Compound  Symmetry  System  measured  Theory  Cell volume per atom [A^3/atom]
WMo3S3Te5  No. 6  +0.8% (001) biaxial strain  -  rev-vdW-DF2  23.2
TiWCN  No. 160  -  -  DFT-LDA  9.7
InGaAl2N4  No. 6  -  -  GGA-PBEsol  11.9
CoFe  No. 187  -  CoFe (Pm-3m): volume = 11.66 Å³/atom (diffraction)  EAM (force field)  11.3
CdHgSe2  No. 156  -  -  GGA-PBEsol  28.5
Si8C7Ge  No. 6  -  -  PET-OMAD-S (machine-learned potential)  11.4
hexagonal CdS  -  -  volume = 25.12 Å³/atom (diffraction)  GGA-PBEsol  24.6
InGa2AlO6  No. 146  -1% axial strain in the [0001] direction  -  MACE-MPA-0 (machine-learned potential)  10.3
In2Ga2As3Sb  No. 8  -3% (001) biaxial strain  -  PET-OMAD-S (machine-learned potential)  25.9
Pt  Fm-3m  -  volume = 15.09 Å³/atom (diffraction)  GFN1-xTB (tight binding)  17.3
Sn  No. 194  -  Sn (I41/amd): volume = 27.06 Å³/atom (298 K, diffraction)  DFT-LDA  32.9
GaAl6PAs6  No. 8  -  -  PET-MAD-S 1.6 (machine-learned potential)  22.6
Ba2ZrRuO6  No. 123  -  -  r²SCAN  13.9
Mg3SeTe2  No. 21  -  -  PET-OMat-S (machine-learned potential)  28.1
Ru2Pt2GeSi3  No. 6  -  -  SevenNet-0 (machine-learned potential)  14.9
Ga3AlAs3P  No. 6  -  -  GFN1-xTB (tight binding)  23.0